Task: estimate the HSE06@PBE result for Li2NbBiO6 in R-3 (+1.6% biaxial strain in the (0001) plane).
Answer: calculated Eg^dir 3.182 eV

Task: estimate the HSE result for 1T-ZrSe2 in P-3m1.
Answer: calculated Eg^dir 1.792 eV
Experimentally, ZrSe2 (P-3m1) has a smallest direct gap of 1.61 eV.

Q: What does HSE06@PBE give for zinc-blende cadmium monosulfide in F-43m, cubic?
A: The calculated Eg^dir is 1.909 eV.
In the lab, it shows a band gap of 2.5 eV (cubic, direct).

Task: estimate the revPBE result for Al2PAs in R3m (-1% biaxial strain in the (0001) plane).
Answer: calculated Eg^dir 2.259 eV

Task: estimate the GGA-PBEsol result for CdSn2GeO4 in Cm, monoclinic (in the unit cell of MgSn2GeO4).
Answer: calculated Eg^dir 1.423 eV

Task: estimate the HSE06@PBE result for MgZnW2O8 in P2.
Answer: calculated Eg^dir 4.917 eV

Task: estimate the HSE result for FePS3 (iron thiophosphate) in C2/m, monoclinic (remark: not the ground state; doubtful: the step to a band edge, which was taken from another method's bands, may not hold here).
Answer: calculated Eg^dir 2.712 eV

Q: What does GW (G0W0 from PBE) give for GaAl2As3 in I-4m2, tetragonal?
A: The calculated Eg^dir is 1.905 eV.